Computed values

1. Mg2CaS3(11-20) slab (space group P-3m1), t_film = 9.4 Å: HSE06 theoretical bandgap 2.8 eV
2. RhSbS(001) slab (space group P213), t_film = 12.0 Å: PBEsol theoretical bandgap 0.3 eV
3. LaPdMnGe2 (space group I-4m2), (100) surface, 8.5 Å film: HSE06 theoretical bandgap 0.0 eV
4. CuAu2Sc3 (space group P4/mmm): HSE12 theoretical bandgap 0.0 eV
5. Co2CaSi2, (100) slab, ~10 Å thick: HSE06 theoretical bandgap 0.0 eV
6. AlHf4C2Te(11-20) slab (space group P-6m2), t_film = 8.4 Å: HSE06 theoretical bandgap 0.0 eV
7. Pb3SSe2 (space group C2/m): PBEsol theoretical bandgap 0.2 eV
8. Cs2VF4 (space group I4/mmm), (001) surface, 14.6 Å film: HSE06 (remark: not the ground state) theoretical bandgap 1.7 eV
9. SrPbAl2O6 (space group Fm-3m): HSE06 theoretical bandgap 0.0 eV
10. CoAg2Ba2O2Se2 (space group I4/mmm): HSE06 (remark: doubtful) theoretical bandgap 1.4 eV [lab value: band gap = 1.49 eV (optical)]
11. IrSrBN(100) slab (space group P4/nmm), t_film = 5.6 Å: rMS-RPBEl theoretical bandgap 0.0 eV
12. epsilon1-tricopper germanide(001) slab (space group Pmmn), t_film = 9.0 Å: PBEsol theoretical bandgap 0.0 eV
13. Zn2Co5Mn (space group I4/mmm): HSE06 theoretical bandgap 0.0 eV
14. PtSc6Se2(10-10) slab (space group P-62m), t_film = 19.4 Å: HSE06 theoretical bandgap 0.0 eV
15. Ti4Mn4Co4Sn3Ge (space group P-43m): PBEsol theoretical bandgap 0.0 eV
16. Hg3STe2(010) slab (space group Imm2), t_film = 13.4 Å: HSE06 theoretical bandgap 0.8 eV